{"formula": "Cu4Fe3O12", "sg": "#204", "xc": "r2SCAN+U", "cell volume per atom [Å³/atom]": 9.9}
{"formula": "U2TeSe2", "sg": "#62", "xc": "r2SCAN+rVV10", "cell volume per atom [Å³/atom]": 27.5}
{"formula": "K3Na2Mn5O10", "sg": "#11", "xc": "r2SCAN+U+rVV10", "cell volume per atom [Å³/atom]": 12.1}
{"formula": "AlPO4", "sg": "#4", "xc": "DFT-r2SCAN", "cell volume per atom [Å³/atom]": 15.3, "experiment": "AlPO4 (P3221): volume = 12.88 Å³/atom (298 K, diffraction)"}
{"formula": "MnFeTeO6", "sg": "#7", "xc": "r2SCAN+U", "cell volume per atom [Å³/atom]": 10.8}
{"formula": "Tl2AgNiF5", "sg": "#123", "xc": "r2SCAN+U", "cell volume per atom [Å³/atom]": 16.3}
{"formula": "Na6Pt3H10", "sg": "#69", "xc": "DFT-r2SCAN", "cell volume per atom [Å³/atom]": 13.7}
{"formula": "Li4Y3Ga4", "sg": "Immm", "xc": "DFT-PBE", "cell volume per atom [Å³/atom]": 20.1}
{"formula": "MnRhBi2", "sg": "#164", "xc": "r2SCAN+rVV10", "cell volume per atom [Å³/atom]": 22.3}
{"formula": "Be2Al2O5", "sg": "#12", "xc": "DFT-PBE", "cell volume per atom [Å³/atom]": 8.1}
{"formula": "MnPdCl6", "sg": "#162", "xc": "r2SCAN+U+rVV10", "cell volume per atom [Å³/atom]": 24.6}
{"formula": "K3Nb5O10", "sg": "#5", "xc": "DFT-PBEsol", "cell volume per atom [Å³/atom]": 13.8}
{"formula": "SrGeO3", "sg": "Pm-3m", "xc": "DFT-HSE06", "cell volume per atom [Å³/atom]": 10.9, "experiment": "SrGeO3 (C2/c): volume = 15.91 Å³/atom (293 K, diffraction)"}
{"formula": "Ho3RhAu2Cd3H3", "sg": "#189", "xc": "DFT-r2SCAN", "cell volume per atom [Å³/atom]": 16.9}
{"formula": "ordered NbBr0.5Cl0.5", "sg": "#174", "xc": "r2SCAN+rVV10", "cell volume per atom [Å³/atom]": 24.7}
{"formula": "MoCrC", "sg": "#33", "xc": "DFT-r2SCAN", "cell volume per atom [Å³/atom]": 11.4}
{"formula": "Ba3SrNd2Zn12", "sg": "#44", "xc": "DFT-r2SCAN", "cell volume per atom [Å³/atom]": 24.8}
{"formula": "NaGeO(AsO4)", "sg": "#62", "xc": "DFT-r2SCAN", "cell volume per atom [Å³/atom]": 11.5}
{"formula": "BaAgTiRuO6", "sg": "#216", "xc": "DFT-HSE06", "cell volume per atom [Å³/atom]": 12.0}
{"formula": "GdMg4Pt", "sg": "#189", "xc": "DFT-r2SCAN", "cell volume per atom [Å³/atom]": 22.2}
{"formula": "SrVHO2", "sg": "#123", "xc": "DFT-r2SCAN", "cell volume per atom [Å³/atom]": 11.3}
{"formula": "RbAlS2", "sg": "I-42d", "xc": "r2SCAN+rVV10", "cell volume per atom [Å³/atom]": 25.9}
{"formula": "BaFeSi", "sg": "#11", "xc": "DFT-r2SCAN", "cell volume per atom [Å³/atom]": 27.7}
{"formula": "KAu3S2", "sg": "P63mc", "xc": "HSEsol", "cell volume per atom [Å³/atom]": 27.8}
{"formula": "Ta2Ru5AlB2", "sg": "#127", "xc": "DFT-PBE", "cell volume per atom [Å³/atom]": 12.9}
{"formula": "LiCaNi4", "sg": "#216", "xc": "DFT-r2SCAN", "cell volume per atom [Å³/atom]": 13.5}
{"formula": "Cs2CoPdF6", "sg": "#123", "xc": "r2SCAN+U", "cell volume per atom [Å³/atom]": 15.9}
{"formula": "LuUAl4", "sg": "F-43m", "xc": "DFT-PBE", "cell volume per atom [Å³/atom]": 19.7}
{"formula": "Co2AlB", "sg": "#225", "xc": "DFT-r2SCAN", "cell volume per atom [Å³/atom]": 9.3}
{"formula": "Mg2HfNi3", "sg": "#164", "xc": "DFT-r2SCAN", "cell volume per atom [Å³/atom]": 14.4}
{"formula": "BeCr12GeO21", "sg": "#2", "xc": "r2SCAN+U", "cell volume per atom [Å³/atom]": 9.6}
{"formula": "GdPtCu3Zn", "sg": "#187", "xc": "DFT-r2SCAN", "cell volume per atom [Å³/atom]": 15.8}